Be2AsI (P3m1)
functional: PBE+D3(BJ)
elastic constant C13: 4.68 GPa
elastic constant C33: 42.17 GPa
elastic constant C44: 9.46 GPa
Poisson's ratio (Hill average): 0.246

WP (P-6m2)
functional: optB88-vdW
elastic constant C13: 157.7 GPa
elastic constant C33: 505.9 GPa
elastic constant C44: 166.6 GPa

SnSiC2 (P3m1)
functional: PBEsol
elastic constant C13: 60.59 GPa
elastic constant C33: 419.8 GPa
elastic constant C44: 92.39 GPa
Poisson's ratio (Hill average): 0.218
Vickers hardness (empirical estimate): 17.76 GPa
longitudinal speed of sound in a polycrystal: 7.749 km/s

Cd (I4/mmm, #139)
functional: r2SCAN
elastic constant C13: 41.29 GPa
elastic constant C33: 141.2 GPa
elastic constant C44: 28.81 GPa
Poisson's ratio (Hill average): 0.397
measured: Cd (P63/mmc): Poisson's ratio = 0.3 (isotropic)

ZrTaCN (P4/mmm)
functional: PBEsol
elastic constant C13: 105.7 GPa
elastic constant C33: 744.9 GPa
elastic constant C44: 163.2 GPa
Poisson's ratio (Hill average): 0.233
longitudinal speed of sound in a polycrystal: 7.158 km/s
transverse speed of sound in a polycrystal: 4.224 km/s

TaNbC$_2$ (P4/mmm, #123)
functional: PBE
elastic constant C13: 145.6 GPa
elastic constant C33: 657.3 GPa
elastic constant C44: 165.7 GPa
Poisson's ratio (Hill average): 0.238
longitudinal speed of sound in a polycrystal: 7.256 km/s
transverse speed of sound in a polycrystal: 4.253 km/s

Sr2ZrRuO6 (P4/mmm)
functional: PBE
elastic constant C13: 84.99 GPa
elastic constant C33: 314.8 GPa
elastic constant C44: 67.08 GPa

Pb$_2$HfTiO$_6$ (R3m, #160)
functional: PBEsol
elastic constant C13: 85.56 GPa
elastic constant C33: 217.3 GPa
elastic constant C44: 24.82 GPa
Poisson's ratio (Hill average): 0.361
longitudinal speed of sound in a polycrystal: 4.658 km/s
transverse speed of sound in a polycrystal: 2.172 km/s

Be2PI (P3m1)
functional: LDA
elastic constant C13: 7.15 GPa
elastic constant C33: 60.98 GPa
elastic constant C44: 10.86 GPa
Poisson's ratio (Hill average): 0.259

Pb3Si (R3m)
functional: LDA
elastic constant C13: 29.12 GPa
elastic constant C33: 70.95 GPa
elastic constant C44: 17.41 GPa
Poisson's ratio (Hill average): 0.315
longitudinal speed of sound in a polycrystal: 2.812 km/s
transverse speed of sound in a polycrystal: 1.461 km/s

SnPtS4 (P-3m1)
functional: rev-vdW-DF2
elastic constant C13: 22.06 GPa
elastic constant C33: 29.25 GPa
elastic constant C44: 14.97 GPa
Poisson's ratio (Hill average): 0.240

PtSeTe (P3m1)
functional: r2SCAN+rVV10
elastic constant C13: 35.74 GPa
elastic constant C33: 44.24 GPa
elastic constant C44: 31.04 GPa
Poisson's ratio (Hill average): 0.253
longitudinal speed of sound in a polycrystal: 3.251 km/s
transverse speed of sound in a polycrystal: 1.870 km/s

Y2Sc5GaN8 (P4/mmm)
functional: r2SCAN
elastic constant C13: 119.3 GPa
elastic constant C33: 388.3 GPa
elastic constant C44: 149.0 GPa
Poisson's ratio (Hill average): 0.213
longitudinal speed of sound in a polycrystal: 8.735 km/s
transverse speed of sound in a polycrystal: 5.276 km/s

NaAgBr$_2$ (P4/mmm, #123)
functional: BLYP
elastic constant C13: 17.01 GPa
elastic constant C33: 42.50 GPa
elastic constant C44: 7.44 GPa
Poisson's ratio (Hill average): 0.338
longitudinal speed of sound in a polycrystal: 2.963 km/s
transverse speed of sound in a polycrystal: 1.467 km/s

bct Sn (I4/mmm, #139)
functional: PBE+D3
elastic constant C13: 46.93 GPa
elastic constant C33: 46.49 GPa
elastic constant C44: 18.89 GPa
Poisson's ratio (Hill average): 0.430
longitudinal speed of sound in a polycrystal: 2.833 km/s
transverse speed of sound in a polycrystal: 0.994 km/s
measured: Sn (I41/amd): Poisson's ratio = 0.36, longitudinal speed of sound = 3.43 km/s; Sn (β-Sn (white), I41/amd): transverse speed of sound = 1650 m/s (293 K)

Ga$_4$TeSe$_2$S (P3m1, #156)
functional: PBE+D3(BJ)
elastic constant C13: 10.54 GPa
elastic constant C33: 37.32 GPa
elastic constant C44: 9.04 GPa

SnSi$_4$C$_5$ (I$\bar{4}$m2, #119)
functional: GFN1-xTB (tight binding)
elastic constant C13: 134.3 GPa
elastic constant C33: 298.2 GPa
elastic constant C44: 142.0 GPa
Poisson's ratio (Hill average): 0.247
Vickers hardness (empirical estimate): 18.07 GPa
longitudinal speed of sound in a polycrystal: 9.264 km/s

B4 MgO, lattice parameters set to ZnO values
functional: PBEsol
elastic constant C13: 86.44 GPa
elastic constant C33: 175.3 GPa
elastic constant C44: 48.91 GPa
Poisson's ratio (Hill average): 0.326
longitudinal speed of sound in a polycrystal: 8.198 km/s
transverse speed of sound in a polycrystal: 4.168 km/s
measured: unstrained MgO (Fm-3m): Poisson's ratio = 0.18 (295 K, Voigt-Reuss-Hill average of measured elastic constants); unstrained MgO (rock salt, Fm-3m): longitudinal speed of sound = 9.699 km/s (298 K, Hill average from single-crystal constants, ultrasonic pulse), transverse speed of sound = 6.039 km/s (293 K, Hill average of single-crystal constants, resonance)

2H-WS$_2$
functional: rev-vdW-DF2
elastic constant C13: 12.09 GPa
elastic constant C33: 59.37 GPa
elastic constant C44: 17.82 GPa
Poisson's ratio (Hill average): 0.215

NbMoN2 (P-6m2)
functional: PBE
elastic constant C13: 195.6 GPa
elastic constant C33: 714.8 GPa
elastic constant C44: 154.5 GPa

HfMoN2 (P-6m2)
functional: PBE
elastic constant C13: 151.9 GPa
elastic constant C33: 618.8 GPa
elastic constant C44: 172.9 GPa
Poisson's ratio (Hill average): 0.240
longitudinal speed of sound in a polycrystal: 6.818 km/s
transverse speed of sound in a polycrystal: 3.988 km/s

InGaS$_2$ (R3m, #160)
functional: PBE+D3(BJ)
elastic constant C13: 12.31 GPa
elastic constant C33: 38.21 GPa
elastic constant C44: 10.42 GPa
Poisson's ratio (Hill average): 0.255

CsCd4P3 (R-3m)
functional: r2SCAN
elastic constant C13: 22.05 GPa
elastic constant C33: 66.87 GPa
elastic constant C44: 20.45 GPa
Poisson's ratio (Hill average): 0.269
longitudinal speed of sound in a polycrystal: 3.789 km/s
transverse speed of sound in a polycrystal: 2.129 km/s

HgMgS$_2$ (P3m1, #156)
functional: LDA
elastic constant C13: 52.94 GPa
elastic constant C33: 84.74 GPa
elastic constant C44: 9.54 GPa